With r2SCAN, we obtain for As2GeMg2P2Sn (C2) a m_e* of 0.14 m0.
With PBEsol, we obtain for AgAu2Cu5 (Cmmm) a mean atomic volume of 13.5 Å3/atom.
Calculations on Au2CuSc2Zn (I4/mmm) with HISS yield an average DOS within approximately ±0.4 eV of the Fermi level of 0.176 states/eV per atom.
With PET-MAD-S 1.6+D3(BJ) (machine-learned potential), we obtain for Ga9NAs8 (P31m) (+2.4% biaxial strain in the (10-10) plane) an E(ε) − E(0) of 11.38 meV/atom and a mean in-plane stress σ_∥ (positive = tensile) of 3.538 GPa.
Calculations on AlCo3Nb2 (Cmmm) with OFR2 yield an average DOS within approximately ±0.2 eV of the Fermi level of 0.994 states/eV per atom.
With HSE06, we obtain for Hf3PtS7Te (R3m) an enthalpy of formation of -1.25 eV atom⁻¹.
With LDA, we obtain for BaHfNbO6Sr (F-43m) an average DOS within approximately ±0.2 eV of the Fermi level of 0.219 states/eV per atom.
Calculations on rhombohedral S2W (+4.5% biaxial strain in the (0001) plane) with r2SCAN+D3(BJ) (remark: doubtful: two programs disagree under rev-vdW-DF2) yield a c-axis lattice thermal conductivity at 300 K of 3.932 W m⁻¹ K⁻¹. When unstrained S2W (P63/mmc) is measured, the thermal conductivity is 2.9 W/(m K) (along c, 295 K, frequency-domain thermoreflectance).
With PBEsol, we obtain for In2Sb2Yb (P-3m1) a lowest ω_opt(Γ) (< 0 if imaginary) of 39.57 cm-1.
With HSE06, we obtain for SrCd4 (I4/mmm) (remark: without LO-TO splitting) an ω_max(Γ) of 143 cm-1.
With EV93, we obtain for As2Bi4Ga3In3 (Pmm2) (on the lattice of In3Ga3As2Sb4) an average DOS within approximately ±0.4 eV of the Fermi level of 0.076 states/eV per atom.
Calculations on CsRbTe (P4/nmm) (+3% biaxial strain in the (001) plane, other dimensions held) with PBEsol (remark: without LO-TO splitting) yield an ω_max(Γ) of 75 cm-1.